r2SCAN+rVV10 predicts that CaBi3 in Pm-3m has a K<sub>0</sub> of 51 GPa.
r²SCAN gives NaGd<sub>4</sub>S<sub>5</sub> in #166 a magnetic moment of 0.00 μB/atom.
r²SCAN predicts that Sc<sub>2</sub>Zr<sub>5</sub>O<sub>13</sub>(12-1) surface in #1 has a surface energy of 1.07 J m-2.
r2SCAN+U gives the (11-2) surface of Ca2TaMoO6 in P21/c a surface energy of 1.53 J m-2.
strained cells' stresses (r2SCAN+rVV10) gives GeSi2S6 in C2/c a longitudinal elastic stiffness given to AMSET of 61 GPa.
HSEsol predicts that CsPrHgSe<sub>3</sub> in #63 has a density ρ of 6.09 g/cm^3 and a decomposition energy (negative if stable) of -22 meV atom⁻¹. In experiments on it, the density is 6.153 g/cm³ (orthorhombic, 153 K, calculated from X-ray cell).
r2SCAN+rVV10 predicts that YPdAg in Pnma has a modulus of elasticity in shear of 30 GPa and a tensile modulus of 82 GPa.
r2SCAN+U gives Sm<sub>2</sub>NiCoO<sub>6</sub> in #14 (remark: 4f levels left out) a calculated lowest direct bandgap of 1.15 eV.
r2SCAN+U, with HSE06's ε∞ predicts that Cs<sub>4</sub>FeMo<sub>3</sub>O<sub>12</sub> in #9 has a maximum electromechanical coupling coefficient k_t² of 0.8 % and a (e<sub>31</sub>,f²/ε)_max of 1.0 GPa.
r²SCAN predicts that V<sub>3</sub>GeC in #63 has a r2SCAN electron-phonon resistivity at 300 K in the lowest-resistivity direction of 31.17 μΩ·cm.
r²SCAN gives MnNi<sub>4</sub> in #87 a modulus of elasticity in shear of 90 GPa and a tensile modulus of 234 GPa. Experiment gives MnNi4 (alloy, Fm-3m) a Young's modulus of 191 GPa (nanoindentation).
r²SCAN gives V<sub>2</sub>Ru<sub>2</sub>Ge in #166 a K<sub>0</sub> of 253 GPa.
r2SCAN+rVV10 predicts that Ba<sub>8</sub>AuBi<sub>5</sub>(121) surface in #82 has a surface energy of 0.60 J m-2.
r2SCAN+rVV10 gives Tl2CeSe3 in P2_1/m a density ρ of 7.11 g/cm^3, a decomposition energy (negative if stable) of 24 meV atom⁻¹ and an energy of cohesion of 4.02 eV/atom.
strained cells' levels (r2SCAN, without spin-orbit coupling) gives NaGaTe2 in I4/mcm a CBM deformation potential E<sub>def</sub> of 1.4 eV.
Meep, on r2SCAN gives hexagonal Ta<sub>2</sub>N in #162 a WGP extinction ratio at 365 nm of 35.5 dB and a transmittance of the wire-grid polariser at a wavelength of 365 nm of 64 %.